First-principles data

At the SevenNet-l3i5 (machine-learned potential) level, orthorhombic LaAuO$_{3}$ (Ama2) (constrained to the LaCuO$_{3}$ lattice) shows a Hill shear modulus of 45.53 GPa, a VRH-averaged elastic modulus E of 122.8 GPa, an isotropic Poisson ratio (VRH) of 0.349, a longitudinal wave velocity of the polycrystalline aggregate of 4.668 km s⁻¹, a polycrystalline shear wave velocity of 2.249 km s⁻¹ and a Debye temperature (elastic) of 311.1 K. According to HSE06, trigonal SnHfMoS$_{6}$ (P3m1) (under an applied pressure of 4 GPa) has an average DOS within approximately ±0.2 eV of the Fermi level of 0.139 states/eV per atom. At the PBEsol level, orthorhombic K$_{2}$ZnSe$_{2}$ (Ibam) (constrained to the K$_{2}$MnSe$_{2}$ lattice) shows a Hill shear modulus of 10.46 GPa, a VRH-averaged elastic modulus E of 26.75 GPa, an isotropic Poisson ratio (VRH) of 0.278, a longitudinal wave velocity of the polycrystalline aggregate of 3.168 km s⁻¹ and a polycrystalline shear wave velocity of 1.756 km s⁻¹. At the WC level, wurtzite LiBr (under an applied pressure of 4.5 GPa) shows an orientationally averaged effective hole mass (harmonic average) of 0.871 m_e. According to MS-PBEl, SrZn5 (F-43m) (on the lattice of SrAg5) has an average DOS within approximately ±0.2 eV of the Fermi level of 0.380 states/eV per atom. According to r2SCAN, triclinic Co$_{2}$AlInO$_{8}$ (P$\bar{1}$) (opposite spins on successive (010) layers) has a volumetric mass density of 5.468 g/cm^3 and an average nearest-neighbour interatomic distance of 1.855 angstrom. According to PBEsol, SrO2 (I4/mmm) (at 12 GPa) has an atomic volume of 12.3 Å3/atom. Measurements on SrO2 (I4/mmm) at ambient pressure find a volume of 13.76 Å³/atom (diffraction). At the r2SCAN level, Zr4PdNi (I422) shows an atomic volume of 19.2 Å3/atom. According to r2SCAN+D3(BJ), ZrTiSe2S2 (P2/m) has an atomic volume of 22.4 Å3/atom. According to PBEsol, Y3Rh2NiIn3 (P-62m) has an atomic volume of 20.1 Å3/atom. According to PBEsol, rhombohedral ZnPb$_{4}$Se$_{5}$ (R$\bar{3}$m) has an atomic volume of 26.2 Å3/atom. According to PBEsol, monoclinic ordered Ga$_{0.75}$Al$_{0.25}$N (Cm) has an orientationally averaged effective hole mass (harmonic average) of 0.493 m_e. According to PBEsol, orthorhombic PtAu$_{2}$Cu$_{4}$ (Cmmm) has a c of 2.726 angstrom, a volumetric mass density of 14.36 g/cm^3 and an average nearest-neighbour interatomic distance of 2.575 angstrom. At the r2SCAN level, hexagonal MgFe$_{6}$As$_{4}$ (P$\bar{6}$m2) shows a magnetization M of 1.09 μB per atom. According to SevenNet-l3i5 (machine-learned potential), orthorhombic In$_{2}$GaAlN$_{4}$ (Imm2) ((001) plane strained biaxially by +2%) has an atomic volume of 13.9 Å3/atom. According to PET-OMAD-S (machine-learned potential), Sn2Pb3Se2Te3 (Imm2) has an atomic volume of 30.5 Å3/atom. According to r2SCAN, Na2MnF6 (P-31m) (spins alternating (0001) planes) has a maximum local spin moment of 2.575 μ_B and an energy referenced to the solution from a ferromagnetic initial guess of -0.34 meV per Mn atom. At the r2SCAN level, monoclinic ScHfTi$_{2}$N$_{4}$ (P2/m) shows a lattice parameter a of 5.351 angstrom, a cell length b of 3.098 angstrom, a c of 5.360 angstrom, a volumetric mass density of 7.437 g/cm^3, an average nearest-neighbour interatomic distance of 2.170 angstrom and a lattice angle β of the conventional cell of 109.5 °. At the r2SCAN level, IrCo3 (Imm2) (+0.8% biaxial strain in the (001) plane) shows a calculated electronic band gap of 0.00 eV. According to r2SCAN, monoclinic Pb$_{2}$SiGe$_{2}$ (Cm) (+2% strain along the [100] axis, no transverse cell relaxation) has a strain-induced change in total energy of 2.954 meV atom⁻¹ and an axial stress under uniaxial loading (tensile positive) of 1.763 GPa. At the BEEF-vdW level, chalcopyrite AgAlS$_{2}$ ((100) plane strained biaxially by -2%) shows a calculated smallest direct gap of 2.145 eV. Measurements on unstrained AgAlS2 (I-42d) find a band gap of 3.13 eV (single crystal, room-temperature gap). According to PBEsol, cubic MgIrRhAl (F$\bar{4}$3m) has an E$_{f}$ of -0.73 eV per atom. According to SOGGA, rhombohedral SmSeF (R$\bar{3}$m) has an average DOS within approximately ±0.2 eV of the Fermi level of 2.678 states/eV per atom, an electron spin polarization in an energy window around E$_{F}$ of 99.83 % and a maximum local spin moment of 5.183 μ_B. At the WC level, rhombohedral WC$_{2}$ (R$\bar{3}$m) (constrained to the WB$_{2}$ lattice) shows a calculated electronic band gap of 0.00 eV.